{"compound": "CdI2-type HfS2", "system": "isolated sheet, 3 layers", "method": "HSE06@PBE", "VBM depth below vacuum [eV]": 6.85}
{"compound": "NbN(110)", "space_group": "I4_1md", "system": "6.2 Å film", "method": "PBE", "VBM depth below vacuum [eV]": 2.96}
{"compound": "orthorhombic SrSnO3(001)", "space_group": "Pnma", "system": "11.6 Å film", "method": "PBEsol+D3(BJ)", "VBM depth below vacuum [eV]": 5.94, "experiment": "SrSnO3 (Pnma): ionisation energy 7.923 eV (film, 11 nm, in situ UPS)"}
{"compound": "orthorhombic GeSe", "system": "isolated sheet, 4 layers", "method": "rev-vdW-DF2", "VBM depth below vacuum [eV]": 4.72, "experiment": "GeSe (orthorhombic (GeS-type, Pnma)): ionisation energy 5.47 eV (photoemission)"}